Computed values

r²SCANh run on Ba2SrZn3O6 [C2] finished: calculated band gap = 3.63 eV
HISS run on rhombohedral Hf6NO [R-3] finished: density of states within about 0.2 eV of the Fermi level = 0.271 states/eV per atom
PET-OMat-S+D3(BJ) (machine-learned potential) run on monoclinic HfCl4 [P2/c] finished: volume = 27.4 Å³ per atom [observed: volume = 27.35 Å³/atom (diffraction)]
DFT (r2SCAN) run on tetragonal Zr2MoGe2 [P4/mbm] finished: Poisson's ratio (Hill average) = 0.303